DFT results

According to SevenNet-0 (machine-learned potential), Ni9PtFeMn [Amm2, no. 38] ((001) biaxial strain, ε_∥ = +2.4%, ε_⊥ = 0) has a strain energy of 16.94 meV atom⁻¹ and an avg. in-plane stress (+ = tension) of 9.368 GPa. According to MACE-MPA-0 (machine-learned potential), Sr2AsNbTe6 [P-3m1, no. 164] has a lowest zone-center optical phonon frequency (negative if imaginary) of -57.47 cm-1. At the GLLB-SC level, SnSr2S4 [Ama2, no. 40] (+2% axial strain along [100] at fixed cross-section) shows a computed smallest direct gap of 4.571 eV. As measured, PbZr0.5Ti0.5O3 (alloy) has a shear modulus of 30 GPa (ceramic, sample possibly porous). According to PBEsol+U, ordered PbZr0.5Ti0.5O3 [Pmm2, no. 25] (space group Pmm2 prior to optimization) (remark: doubtful: the cell is unstable against strain in DFT) has a G_VRH of 34.84 GPa, a polycrystalline Young's modulus (Hill) of 94.72 GPa, a ν_VRH of 0.359, a polycrystalline longitudinal sound velocity of 4.474 km s⁻¹, a shear sound speed (polycrystalline) of 2.097 km s⁻¹ and a Debye temperature derived from elastic moduli of 294.3 K. At the PBE+D3(BJ) level, ReW2TaSe8 [Pmm2, no. 25] (+1.6% strain applied along the [001] axis) shows a distance from selenium to the furthest atom in its first coordination sphere of 2.578 Å and a ⟨ε_⊥⟩ of -0.274 %. At the r²SCAN level, V4BiLiO12 [P-1, no. 2] (P = 10 GPa) shows a lattice parameter along the a axis of 4.892 Å, a unit-cell edge length b of 6.567 Å, a unit cell dimension c of 6.971 Å, a calculated density of 5.226 g/cm3, an average nearest-neighbor distance of 1.761 Å and a shortest Li–neighbor distance in the first coordination shell of 2.078 Å. At the GGA-PBEsol level, PbSi3CGe3 [Pmm2, no. 25] (remark: doubtful) shows a near-Fermi-level density of states (DOS, window half-width ≈ 0.2 eV) of 0.025 states/eV per atom. At the RPBE level, NbTa2N3 [P-62m, no. 189] (P = 8 GPa) shows a total DOS at the Fermi energy of 0.118 states/eV per atom. According to GGA-PBEsol, AlH3 [R-3c, no. 167] (-1% strain applied along the [0001] axis) (remark: doubtful) has a directional harmonic mean hole mass ⟨1/m_h*⟩⁻¹ of 1.564 m₀. According to GGA-PBEsol, FeSi-type RuSi [P213] has a lowest zone-center optical phonon frequency (negative if imaginary) of 162.6 cm-1. According to rVV10, MoSnSe4 [P-6m2, no. 187] has a near-Fermi-level density of states (DOS, window half-width ≈ 0.2 eV) of 0.324 states/eV per atom. As measured, NiGe (Pnma) has a volume of 13.40 Å³/atom (diffraction). According to GGA-PBE, orthorhombic NiGe has a cell volume per atom of 14 Å³/atom.